First-principles data

| Crystal | Space group | Functional | Result | measured |
|---|---|---|---|---|
| hexagonal U3O8 | - | LDA+U | volume per atom 14.8 Å^3/atom | U3O8 (C222): volume 15.08 Å³/atom (diffraction) |
| orthorhombic Be2ZnSSe2 | No. 36 | GW (G0W0 from r2SCAN) | calculated energy gap 4.57 eV | - |
| AgAlO2 | I-42d | r²SCAN | a-axis lattice constant 4.980 Å; lattice parameter c 8.163 Å; density 5.473 g/cm3; avg. NN distance rNN 1.920 Å | - |
| tetragonal CaMgZnSi2 | No. 119 | r²SCAN | c33 139.0 GPa; c44 38.81 GPa; Poisson's ratio (Voigt–Reuss–Hill average) 0.255; polycrystalline longitudinal elastic wave velocity vl 6.069 km s⁻¹; vt (polycrystal) 3.481 km s⁻¹; elastic-constant Debye temperature TD 427.8 K | - |